In experiments on RuAl (Pm-3m), the volume is 13.39 Å³/atom (diffraction). With BEEF-vdW, we obtain for RuAl (space group R-3m) a volume of 13.6 Å³/atom.
With PBEsol, we obtain for Na₂MoO₂Te₂ (space group C2/c, #15) a volume of 26.7 Å³/atom.
Calculations on MgPbHg₂S₄ (space group I-42m, #121) with PET-OMAD-S (machine-learned potential) yield a shear modulus (Hill average) of 6.98 GPa, a Young's modulus (Hill average) of 20.05 GPa, an elastic constant C11 of 63.25 GPa, an elastic constant C12 of 51.40 GPa, an elastic constant C13 of 46.09 GPa and an elastic constant C33 of 55.41 GPa.
Calculations on Na₂Li₂TiO₄ (space group C2/m, #12) with r2SCAN yield a volume of 10.9 Å³/atom.
With PET-OMAD-S (machine-learned potential), we obtain for BaSrCu₂Zn₂ (space group P-3m1, #164) a lowest optical phonon at the zone centre (negative if imaginary) of 56.79 cm⁻¹.
Calculations on KRbS (space group P6₃/mmc, #194) with PBEsol yield an energy of formation of -0.96 eV/atom.
In the lab, unstrained ZnSnP2 (I-42d) shows a = 5.65, c = 11.3 Å. In the lab, unstrained ZnSnP2 (chalcopyrite, I-42d) shows a density of 4.527 g/cm³ (X-ray). With r2SCAN, we obtain for chalcopyrite ZnSnP₂ (space group I-42d, #122) (under uniaxial strain of -1.5% in the [110] direction) a lattice constant a of 5.609 Å, a lattice constant c of 11.40 Å, a density of 4.556 g/cm³, a mean distance to the nearest neighbour of 2.404 Å, a shortest distance from Zn to its first shell of neighbours of 2.367 Å and a longest distance from Zn to its first shell of neighbours of 2.377 Å.
Calculations on Zr₂CuZn (space group P4/mmm, #123) with SevenNet-0 (machine-learned potential) (remark: doubtful: it relaxed to a cell whose proportions differ from the given one's by over 8%) yield an elastic constant C44 of 37.43 GPa, a Poisson's ratio (Hill average) of 0.422, a longitudinal speed of sound in a polycrystal of 4.401 km/s, a transverse speed of sound in a polycrystal of 1.615 km/s and an elastic Debye temperature of 208.0 K.